Calculated properties

When cubic carbon disulphide (CS2) (space group #205) (ε_biax = -1.6% in the (001) plane) is calculated with r2SCAN+D3(BJ), the theoretical smallest direct gap is 3.443 eV.
When AuSnAs (space group C2) is calculated with DFT-HSE06, the theoretical smallest direct gap is 0.846 eV.
When trigonal CsPtO6I (space group #149) is calculated with TPSSh, the theoretical smallest direct gap is 3.126 eV.
We ran DFT-HSE06 on orthorhombic LiTaS3 (space group #62) and found that its theoretical smallest direct gap is 0.956 eV.
We ran DFT (LDA) on monoclinic GaAsAl4N2P4 (space group #8) and found that its theoretical smallest direct gap is 1.190 eV.
When monoclinic Li4NiPtSe4 (space group #8) is calculated with DFT-PBEsol, the theoretical smallest direct gap is 0.701 eV.
We ran DFT-PBEsol on tetragonal Pb3GeSe4 (space group #139) (in the unit cell of Pb3SnSe4) (remark: doubtful: the gap is so narrow that the bands may be crossed or inverted) and found that its theoretical smallest direct gap is 0.095 eV.
When Zr5S4Se6 (space group P3m1) is calculated with MS0, the theoretical smallest direct gap is 1.288 eV.
When SrMg2As2O8 (space group P-3) is calculated with AM05, the theoretical smallest direct gap is 3.545 eV.
When monoclinic Zn3CdHgSeTe4 (space group #6) (uniaxial strain ε = -3% along [010]) is calculated with HSEsol, the theoretical smallest direct gap is 0.555 eV.
When triclinic C17Fe5PtO16 (space group #2) is calculated with r2SCAN+rVV10, the theoretical smallest direct gap is 1.844 eV.
When orthorhombic In3GaP4 (space group #38) is calculated with GW (G₀W₀@PBE), the theoretical smallest direct gap is 1.150 eV. Measurements on In0.75Ga0.25P (P63mc) find a band gap of 1.6 eV (nanostructure, 10 K, photoluminescence assigned to band-to-band emission).
We ran LAK on α-silver gallate and found that its theoretical smallest direct gap is 2.308 eV. As measured, AgGaO2 (Pna21) has a band gap of 2.2 eV (powder).
We ran DFT-r2SCAN on trigonal InGaP2 (space group #156) (ε_biax = -1.5% in the (0001) plane) and found that its theoretical smallest direct gap is 1.140 eV. As measured, unstrained InGaP2 (alloy, F-43m) has a band gap of 1.9 eV (295 K).
When AuScTe2 (space group I-42d) (on the lattice of AgScTe2) is calculated with DFT-HSE06, the theoretical smallest direct gap is 2.058 eV.
When orthorhombic ZnHg3S2Se2 (space group #42) is calculated with HLE16, the theoretical smallest direct gap is 0.869 eV.